Computed values

As measured, Al2O3 (Pna21) has a = 4.844, b = 8.33, c = 8.955 Å (diffraction, on the paper's own axes) and a density of 3.72 g/cm³ (κ).
Q: What does r2SCAN give for kappa-aluminum oxide?
A: The lattice constant a is 4.836 Å, the lattice constant b is 8.310 Å, the lattice constant c is 8.938 Å, the density is 3.771 g/cm³, the mean distance to the nearest neighbour is 1.797 Å and the shortest distance from O to its first shell of neighbours is 1.741 Å.